{"formula": "Cs2PtO2", "sg": "I4/mmm", "xc": "r²SCAN+rVV10", "rms displacement at 298 K (Cs, c) [Å]": 0.140, "rms displacement at 298 K (Cs, perpendicular to c) [Å]": 0.148, "rms displacement at 298 K (Pt, c) [Å]": 0.129, "rms displacement at 298 K (Pt, perpendicular to c) [Å]": 0.130, "rms displacement at 298 K (O, c) [Å]": 0.133, "rms displacement at 298 K (O, perpendicular to c) [Å]": 0.177}
{"formula": "La15GdO24", "sg": "C2", "xc": "r²SCAN and HSE06", "remark": "signs depend on the cell's orientation", "piezoelectric strain coefficient (d14) [pC/N]": -0.2, "piezoelectric strain coefficient (d16) [pC/N]": -0.4, "piezoelectric strain coefficient (d21) [pC/N]": -0.1, "piezoelectric strain coefficient (d22) [pC/N]": -0.2, "piezoelectric strain coefficient (d23) [pC/N]": -0.2, "piezoelectric strain coefficient (d25) [pC/N]": 0.1}
{"formula": "Pb4ZrTi3O12", "sg": "I4mm", "case": "Pb 4f7/2 core level", "xc": "HSE06", "binding energy from the valence band top [eV]": 135.06}
{"formula": "BiMn2O5", "sg": "Pbam", "case": "at 300 K", "xc": "r²SCAN+U", "cubic forces at classical thermal displacements percent of harmonic": 14, "four phonon percent of heat carrying phonons scattering": 6, "tunnelling percent of conductivity": 9}
{"formula": "AlVO4", "sg": "P-1", "case": "absolute temperature 300 K", "xc": "r2SCAN", "lattice thermal conductivity (a) [W/(m K)]": 8.6, "lattice thermal conductivity (b) [W/(m K)]": 8.2, "lattice thermal conductivity (c) [W/(m K)]": 7.2}
{"formula": "CaPd2Ge2", "sg": "I4/mmm", "lab value": "electron–phonon coupling constant = 0.51 (by McMillan's formula, inverted McMillan formula from Tc and the Debye temperature), superconducting temperature = 1.69 K (from the heat capacity, on a single crystal)", "xc": "r2SCAN", "electron phonon coupling lambda": 0.60, "three lowest branches share of lambda [%]": 52, "superconducting temperature [K]": 1.7, "superconducting temperature anisotropic [K]": 1.8, "superconducting temperature by McMillan's formula [K]": 1.9, "superconducting temperature by Allen and Dynes formula [K]": 2.0}
{"formula": "PdGa5", "sg": "I4/mcm", "xc": "r2SCAN", "mean phonon frequency (Pd) [cm-1]": 129, "mean phonon frequency (Ga) [cm-1]": 123}
{"formula": "Lu5Y11O24", "sg": "P1", "xc": "r2SCAN", "highest polar longitudinal frequency [cm-1]": 623}
{"formula": "pentlandite-type Co8RuS8", "xc": "r2SCAN", "vibrational free energy (50 K) [meV/atom]": 52, "vibrational free energy (100 K) [meV/atom]": 50, "vibrational free energy (200 K) [meV/atom]": 41, "vibrational free energy (298 K) [meV/atom]": 23, "vibrational free energy (600 K) [meV/atom]": -73, "vibrational free energy (1000 K) [meV/atom]": -257}
{"formula": "Ag3Cr(NH3)6(CN)6·2H2O", "sg": "P-1", "xc": "r²SCAN+rVV10", "highest phonon frequency [cm-1]": 3766, "highest longitudinal phonon frequency at gamma [cm-1]": 3766, "mean phonon frequency [cm-1]": 1072, "Debye temperature of the mean phonon frequency [K]": 2057, "widest phonon gap [cm-1]": 1122, "zero point energy [meV/atom]": 199.4}
{"formula": "benitoite (BaTiSi3O9)", "xc": "r2SCAN", "mean phonon frequency (Ba) [cm-1]": 82, "mean phonon frequency (Ti) [cm-1]": 328, "mean phonon frequency (Si) [cm-1]": 591, "mean phonon frequency (O) [cm-1]": 504}
{"formula": "Gd2W2O9", "sg": "P21/c", "case": "absolute temperature 600 K", "xc": "r2SCAN", "frequency below which heat is carried (50%) [cm-1]": 47, "frequency below which heat is carried (90%) [cm-1]": 228}